Computed values

revPBE run on Si-wadeite (potassium tetrasilicate) finished: lattice constant a = 6.784 Å, lattice constant c = 9.683 Å [measured: a = 6.612, c = 9.51 Å (diffraction)]